{"formula": "BaLu2Ag3", "sg": "P4/mmm", "xc": "r²SCAN", "resistivity times mean free path, ρλ (along c) [10⁻¹⁶ Ω m²]": 30.50}
{"formula": "HfPd2", "sg": "Immm", "case": "on the lattice of TaPd2", "xc": "PET-OMAD-S (machine-learned potential)", "remark": "without LO-TO splitting", "top optical phonon [cm-1]": 202}
{"formula": "BeHgMg2Se4", "sg": "R3m", "xc": "HSE06", "theoretical smallest direct gap [eV]": 1.679}
{"formula": "TaRuCu2", "sg": "I4/mmm", "xc": "r²SCAN", "density of states within about 0.2 eV of the Fermi level [states/eV per atom]": 0.389, "mean Fermi velocity [10⁵ m/s]": 4.453, "Drude plasma energy (mean over directions) [eV]": 4.754, "Drude plasma energy (in the basal plane) [eV]": 5.185, "Drude plasma energy (along c) [eV]": 3.745, "resistivity times mean free path, ρλ (mean over directions) [10⁻¹⁶ Ω m²]": 13.06}
{"formula": "Zr2TiAg3Zn3In3", "sg": "Cmm2", "xc": "r²SCAN", "energy of formation [eV/atom]": -0.19}
{"formula": "ordered Ge0.7Si0.3", "sg": "R3m", "xc": "PBEsol", "remark": "without LO-TO splitting", "top optical phonon [cm-1]": 464}
{"formula": "ordered Ga0.25Al1.75NP", "sg": "R3m", "xc": "HSE06", "remark": "doubtful: the gap is so narrow that the bands may be inverted", "mean electron mass [m_e]": 0.22}
{"formula": "TiTaNbIr", "sg": "F-43m", "case": "-1.5% biaxial strain in the (001) plane", "xc": "PET-MAD-S 1.6 (machine-learned potential)", "volume [Å³/atom]": 16.0}
{"formula": "Hf5Ni", "sg": "P4/mmm", "xc": "PBEsol", "energy of formation [eV/atom]": -0.13}
{"formula": "Nb3TiC4", "sg": "Cmmm", "xc": "PBEsol", "energy of formation [eV/atom]": -0.73}
{"formula": "ZrV3C4", "sg": "Pm-3m", "case": "on the lattice of TaV3C4", "xc": "GFN1-xTB (tight binding)", "lowest optical phonon at the zone centre (negative if imaginary) [cm⁻¹]": 111.7}
{"formula": "Zr2PdAl3", "sg": "R-3m", "case": "+3% uniaxial strain along [1-100]", "xc": "r²SCAN", "lowest optical phonon at the zone centre (negative if imaginary) [cm⁻¹]": 113.6}
{"formula": "Hf4SiP", "sg": "I422", "xc": "PBEsol", "lowest optical phonon at the zone centre (negative if imaginary) [cm⁻¹]": 116.8, "resistivity from phonons at 300 K (in the basal plane) [μΩ cm]": 43.17, "resistivity from phonons at 300 K (along c) [μΩ cm]": 8.773, "electron-phonon coupling constant λ": 0.198, "electrons' mean free path at 300 K [nm]": 11.67}
{"formula": "NaGeCl3", "sg": "R3c", "case": "+0.75% biaxial strain in the (0001) plane", "xc": "GAM", "lowest optical phonon at the zone centre (negative if imaginary) [cm⁻¹]": 42.01, "mean electronic relative permittivity": 2.811, "long-wavelength refractive index (mean over directions)": 1.677, "birefringence (extraordinary less ordinary index)": -0.026}
{"formula": "Hf2PdPt3Au2", "sg": "C222", "xc": "PET-OMAD-S (machine-learned potential)", "bulk modulus [GPa]": 206}
{"formula": "Sr2Ge3Al", "sg": "P-6m2", "xc": "PBEsol", "volume [Å³/atom]": 24.7}
{"formula": "rhombohedral LaFeO3", "sg": "R-3c", "case": "at 2.5 GPa", "xc": "PBEsol", "remark": "doubtful", "volume [Å³/atom]": 11.0, "measured": "LaFeO3 (Pnma) at ambient pressure: volume 12.14 Å³/atom (275 K, diffraction)"}
{"formula": "BeZn3Hg2S5Se", "sg": "Cm", "xc": "PET-MAD-S 1.6 (machine-learned potential)", "shear modulus (Hill average) [GPa]": 26.40, "Young's modulus (Hill average) [GPa]": 69.89, "Poisson's ratio (Hill average)": 0.323, "longitudinal speed of sound in a polycrystal [km/s]": 4.270, "transverse speed of sound in a polycrystal [km/s]": 2.182, "elastic Debye temperature [K]": 263.4}
{"formula": "NbV2SiC4", "sg": "P3m1", "xc": "MACE-MPA-0 (machine-learned potential)", "energy of formation [eV/atom]": 0.03}
{"formula": "KRb2Sc3Te6", "sg": "Cm", "xc": "AK13", "hole mass (harmonic mean over directions) [m_e]": 0.495}
{"formula": "wurtzite zinc sulfide", "sg": "P6_3mc", "case": "+3% shear strain between [0001] and [11-20]", "xc": "PBEsol", "energy relative to the unstrained cell [meV/atom]": 1.527, "shear stress [GPa]": 0.850}
{"formula": "Sc2TeSeH2", "sg": "P-6m2", "xc": "TASK", "mean electron mass [m_e]": 0.36}
{"formula": "Cd2Sn2As2BiSb", "sg": "C2", "xc": "SevenNet-l3i5+D3(BJ) (machine-learned potential)", "remark": "without LO-TO splitting", "top optical phonon [cm-1]": 198}
{"formula": "Cs4TeHI", "sg": "I4mm", "xc": "PBEsol", "shear modulus (Hill average) [GPa]": 5.12, "Young's modulus (Hill average) [GPa]": 13.29, "elastic constant C11 [GPa]": 18.43, "elastic constant C12 [GPa]": 3.82, "elastic constant C13 [GPa]": 8.88, "elastic constant C33 [GPa]": 20.13}